Calculated properties

hexagonal GaTe, uniaxial strain ∥ [1-100]: +2.4% / SOGGA (remark: doubtful: the gap is so narrow that the bands may be crossed or inverted) / calculated E_gap: 0.1 eV; vs experiment: GaTe (P63/mmc): smallest direct gap 1.45 eV (film, optical transmission)